Calculations on CdZrSnS4 (Imma, no. 74) with r2SCAN+rVV10 yield a volume per atom of 23.9 Å^3/atom.
With r2SCAN+rVV10, we obtain for half-Heusler YAuPb a volume per atom of 25.8 Å^3/atom. In experiments on it, the volume is 25.39 Å³/atom (diffraction).
Calculations on K2InGaSn4 (I-42d) with r²SCAN yield a volume per atom of 30.7 Å^3/atom.
Calculations on LiBa2InTe3 (P6_3mc, no. 186) with r2SCAN+rVV10 yield a volume per atom of 36.2 Å^3/atom.
Calculations on rock-salt MnS with r2SCAN+rVV10 yield a volume per atom of 17.0 Å^3/atom. When it is measured, the volume is 17.82 Å³/atom (diffraction).
Calculations on ErCl3 (P4_2/mnm, no. 136) with r2SCAN+rVV10 yield a volume per atom of 27.8 Å^3/atom.
Calculations on 2H-LiNbS2 (P6_3/mmc, no. 194) with r2SCAN+rVV10 yield a volume per atom of 15.7 Å^3/atom. Experiment gives it a volume of 15.49 Å³/atom (diffraction).
Calculations on BiAs (Pnma, no. 62) with r²SCAN yield a volume per atom of 29.1 Å^3/atom.
Calculations on SrCa3Sn4O12 (Pm) with r²SCAN yield a volume per atom of 12.6 Å^3/atom.
Calculations on Li2FeInO4 (I-4m2, no. 119) with r2SCAN+U yield a volume per atom of 10.0 Å^3/atom.
With r²SCAN, we obtain for TbNbO4 (I41/amd) a volume per atom of 14.7 Å^3/atom. When TbNbO4 (C2/c) is measured, the volume is 12.99 Å³/atom (296 K, diffraction).
With r²SCAN, we obtain for TaNb2Mo3 (P-3m1, no. 164) a volume per atom of 16.7 Å^3/atom.
Calculations on Bi2SnS4 (R-3m, no. 166) with r2SCAN+rVV10 yield a volume per atom of 25.9 Å^3/atom.
With r²SCAN, we obtain for Re4CN (P-6m2) a volume per atom of 11.5 Å^3/atom.
With r²SCAN, we obtain for Fe2Ir3Sn (Cmmm, no. 65) a volume per atom of 14.6 Å^3/atom.
With r2SCAN+U+rVV10, we obtain for CuTiF6 (P21/c) a volume per atom of 12.1 Å^3/atom.
With r2SCAN+rVV10, we obtain for W2TeS3 (R3m, no. 160) a volume per atom of 20.1 Å^3/atom.
Calculations on Y2O3 (R-3c, no. 167) with HSE yield a volume per atom of 14.5 Å^3/atom. In the lab, Y2O3 (Ia-3) shows a volume of 15.07 Å³/atom (298 K, diffraction).
Calculations on ErZr3Hg4 (Im-3m, no. 229) with r²SCAN yield a volume per atom of 22.2 Å^3/atom.
Calculations on Cs3BaBiZrTe3 (P21/c) with r²SCAN yield a volume per atom of 51.1 Å^3/atom.
With HSE, we obtain for BeTaBO5 (P2_1/c, no. 14) a volume per atom of 8.5 Å^3/atom.
With r²SCAN, we obtain for Sr2AlRhO6 (P6_3mc, no. 186) a volume per atom of 12.1 Å^3/atom.
Calculations on MgHg3 (Pm-3m, no. 221) with r²SCAN yield a volume per atom of 22.2 Å^3/atom.
With r²SCAN, we obtain for KAgTa2Si4O14 (Pc) a volume per atom of 13.8 Å^3/atom.
Calculations on TaBe3 (R-3m, no. 166) with r²SCAN yield a volume per atom of 10.4 Å^3/atom.
Calculations on CoNiPt (Imm2) with r²SCAN yield a volume per atom of 12.4 Å^3/atom.
Calculations on CaSiN2 (Pna2_1, no. 33) with r²SCAN yield a volume per atom of 12.4 Å^3/atom. In experiments on CaSiN2 (Pbca), the volume is 12.11 Å³/atom (150 K, diffraction).
Calculations on DyMg3Ni8 (R3m, no. 160) with r²SCAN yield a volume per atom of 13.3 Å^3/atom.
Calculations on CdGa4ON4 (R3m, no. 160) (no spin) with r²SCAN yield a volume per atom of 11.9 Å^3/atom.
Calculations on Hf5Mo9N5 (P4/mmm, no. 123) with r²SCAN yield a volume per atom of 13.6 Å^3/atom.
Calculations on rutile MgF2 with r2SCAN+rVV10 yield a volume per atom of 10.7 Å^3/atom. In the lab, MgF2 (P42/mnm) shows a volume of 10.88 Å³/atom (diffraction).
Calculations on NaYMg2Cd4Te8 (P-3m1, no. 164) with r²SCAN yield a volume per atom of 34.2 Å^3/atom.